Crystal & Symmetry & System & lab value & Method & Result \\
\hline
MoCo$_{2}$Ir & Cmcm & - & - & r2SCAN & C44 114 GPa; C55 118 GPa; C66 156 GPa \\
ScTaAl$_{2}$ & Pmmm & - & - & r2SCAN & real part ε$_{1}$ of the complex permittivity for 633 nm light 0.37; absorptive part ε$_{2}$ of the complex permittivity for 633 nm light 18 \\
La$_{5}$S$_{8}$ & I$\bar{4}$ & - & - & r2SCAN+rVV10 & μ_0M_s 0.035 T; Fermi-level spin polarization -100 % \\
Zr$_{2}$Cu$_{2}$Ga & Immm & - & - & r2SCAN & 4d orbital population per Zr atom (occupied states) 3.1; occupied Zr 4d band centre relative to E$_{F}$ -1.77 eV; 3d orbital population per Cu atom (occupied states) 9.6; occupied Cu 3d band centre relative to E$_{F}$ -3.66 eV; 4s orbital population per Ga atom (occupied states) 1.2; occupied Ga 4s band centre relative to E$_{F}$ -6.97 eV \\
BaZn6Al2 & P4/mmm & - & - & r2SCAN & hyperbolic bandwidth 0.00 eV; average interband ε₂ between 800 and 2500 nm 58 \\
TlIr(SO$_{4}$)$_{2}$ & P$\bar{3}$ & - & - & r2SCAN shifted to the HSE06 gap & refractive index extrapolated to infinite wavelength 1.83; high-frequency dielectric constant 3.35; index of refraction at 589 nm 1.86; birefringence in the long-wavelength limit 0.007; Δn(589 nm) 0.005; Abbe number (ν$_{d}$) 39 \\
KLa5V2O13 & C2/m & - & - & r2SCAN & V$_{zz}$ at the K nucleus 3.16 ×10²¹ V/m²; η$_{Q}$(K) 0.49; size of the K NMR quadrupolar coupling C$_{Q}$ 4.60 MHz; highest K NQR frequency 2.39 MHz \\
LaAuSi3 & P2/m & - & - & r2SCAN & average atomic basin volume of lanthanum from Bader analysis 21.2 Å^3; average atomic basin volume of gold from Bader analysis 24.0 Å^3; average atomic basin volume of silicon from Bader analysis 18.5 Å^3 \\
Y$_{2}$NiRh$_{2}$ & Immm & - & - & r2SCAN & V$_{zz}$ at the Rh nucleus 12.0 ×10²¹ V/m²; η$_{Q}$(Rh) 0.82 \\
NaAlOSe & Pmc2$_{1}$ & - & - & r2SCAN & hole effective mass along a 1.3 m₀; m$_{h}$* (∥ c) 2.1 m₀; hole mass along the b-axis 2.1 m₀ \\
La$_{5}$Ag$_{2}$Si$_{2}$ & Cmce & - & - & r2SCAN & d$_{NN}$(Si–Si) 2.49 Å; La–Si nearest-neighbor distance 3.19 Å; La–Ag nearest-neighbor distance 3.20 Å \\
Ba$_{5}$Cr$_{5}$O$_{14}$ & C2/m & - & - & r2SCAN+U & N$_{v}$ at 300 K 7.4e+20 cm^-3; splitting between the top valence band and the next same-spin band 0.08 eV; E$_{VBM}$ − E$_{VBM}$(opposite spin) 0.66 eV \\
LiBi$_{3}$O$_{4}$Br$_{2}$ & Amm2 & - & - & r2SCAN & elastic shear modulus 25.0 GPa; elastic modulus 63.9 GPa; ν 0.28; ρ$_{calc}$ 7.42 g/cm³; modulus of hydrostatic compression 41.7 GPa; universal anisotropic index 2.3 \\
SrPtAs & I4$_{1}$md & - & SrPtAs (P63/mmc): band gap 0 eV (a metal, no gap) & r2SCAN & calculated E$_{gap}$ with SO coupling 0.00 eV \\
barium metasilicate (BaSiO$_{3}$) & P$\bar{1}$ & - & - & r2SCAN & average atomic basin volume of barium from Bader analysis 25.4 Å^3; average atomic basin volume of silicon from Bader analysis 2.9 Å^3; average atomic basin volume of oxygen from Bader analysis 17.6 Å^3 \\
Li$_{3}$Zn$_{2}$Sn$_{4}$ & P6$_{3}$/mmc & tin-119 Mössbauer spectra & - & r2SCAN & ⟨δ⟩ relative to CaSnO$_{3}$ or SnO$_{2}$ 1.99 mm/s \\
RbMnTc$_{2}$O$_{8}$ & P$\bar{3}$ & - & - & r2SCAN & DOS(E$_{F}$) 0.46 per eV per atom \\
lanthanum bismuthide (LaBi) & Fm$\bar{3}$m & - & - & r2SCAN+rVV10 & 5d orbital population per La atom (occupied states) 1.9; 4f orbital population per La atom (occupied states) 0.2; occupied La 4f band centre relative to E$_{F}$ -1.15 eV; 6s orbital population per Bi atom (occupied states) 1.6; occupied Bi 6s band centre relative to E$_{F}$ -10.20 eV; 6p orbital population per Bi atom (occupied states) 3.7 \\
CuAuAl$_{2}$Te$_{4}$ & Pmn2$_{1}$ & - & - & r2SCAN+rVV10 & energy separation between the two highest valence bands 0.25 eV \\
NaInTaCl$_{6}$ & P$\bar{3}$1c & - & - & r2SCAN+rVV10 & mean atomic volume 28.4 Å³/atom \\
K2CuBr4 & P4/mmm & - & - & r2SCAN+rVV10 & mean atomic volume 32.8 Å³/atom \\
K$_{2}$EuIO$_{6}$ & Fm$\bar{3}$m & - & - & r2SCAN shifted to the HSE06 gap & refractive index extrapolated to infinite wavelength 1.84; high-frequency dielectric constant 3.37; index of refraction at 589 nm 1.90; Abbe number (ν$_{d}$) 11; direct optical absorption onset E$_{onset}$ at 1 μm⁻¹ 3.00 eV; calculated E$_{onset}$ − E$_{g}$ 0.23 eV \\
AgAuO$_{2}$ & P2$_{1}$/c & - & - & r2SCAN+SOC & VB spin splitting 0.00 meV; k-linear spin-splitting coefficient of the valence band 0.00 eV Å; spin-orbit-induced spin splitting in the conduction band 0.00 meV; spin-splitting strength α in the conduction band 0.00 eV Å \\
barium gadolinium niobate (Ba$_{2}$GdNbO$_{6}$) & Fm$\bar{3}$m & - & - & r2SCAN & Gd magnetic moment 6.83 Bohr magnetons \\